Computed values

GGA-PBE predicts that orthorhombic AsZn has an atomic volume of 20.1 Å^3/atom. As measured, AsZn (Pbca) has a volume of 19.46 Å³/atom (100 K, diffraction).
r²SCAN predicts that rock-salt BaO (Fm-3m) has an atomic volume of 21.3 Å^3/atom.
GGA-PBEsol gives 6R-CaSi₂ (R3̄m) an atomic volume of 21.3 Å^3/atom. Measurements on CaSi2 (P-3m1) find a volume of 22.25 Å³/atom (diffraction).
PET-MAD-S 1.6 (machine-learned potential) gives Al₃Pb (Pm3̄m) an atomic volume of 20.1 Å^3/atom.
PET-OMat-S (machine-learned potential) gives ordered In₀.₅Ga₀.₅As (Pmn2₁) an atomic volume of 26.7 Å^3/atom.
PET-OMat-S (machine-learned potential) gives chalcopyrite In₀.₅Ga₀.₅P an atomic volume of 23.5 Å^3/atom.
GGA-PBEsol predicts that Al₃CoNi₂ (P3̄m1) has an atomic volume of 11.7 Å^3/atom.
GGA-PBE predicts that CMoTi (P3m1) has an atomic volume of 12.6 Å^3/atom.
rev-vdW-DF2 predicts that GeSSb₂Te₃ (R3m) has an atomic volume of 28.9 Å^3/atom.
GGA-PBEsol gives GeSc₂SeTe₃ (Imm2) an atomic volume of 26.6 Å^3/atom.
SevenNet-0 (machine-learned potential) gives Li₂NbO₆Ta (R3̄) an atomic volume of 11.0 Å^3/atom.
SevenNet-l3i5 (machine-learned potential) predicts that Li2MnO2 (P-3m1) has an atomic volume of 9.6 Å^3/atom. Experiment gives it a volume of 9.38 Å³/atom (diffraction).
GGA-PBEsol predicts that rock-salt SSr has an atomic volume of 26.7 Å^3/atom. Experimentally, SSr (Fm-3m) has a volume of 27.14 Å³/atom (diffraction).
PET-OMat-S (machine-learned potential) predicts that rhombohedral O₃V₂ (remark: doubtful: it relaxed to a cell whose proportions differ from the given one's by over 8%) has an atomic volume of 10.7 Å^3/atom. Experiment gives O3V2 (R-3c) a volume of 9.91 Å³/atom (diffraction).
GGA-PBEsol predicts that Ir2Pd3 (Immm) has an atomic volume of 14.3 Å^3/atom.
GGA-PBEsol predicts that AlSe₄V (C2) has an atomic volume of 25.2 Å^3/atom.